Benchmark for Sm2Ti2O7 (Fd-3m)

Bulk modulus. Calculations give 202 GPa with r2SCAN meta-GGA and 199 GPa with DFT (PBEsol). In the lab it is 185.4 GPa (pyrochlore, single crystal, single-crystal high-pressure XRD).